Simulation summary

tetragonal Cu₃Ba₂O₄Cl₂ (No. 139) | PBE | lattice constant a: 5.542 Å | lattice constant c: 14.446 Å [experiment: a = 5.519, c = 13.834 Å (single crystal, single-crystal X-ray diffraction)]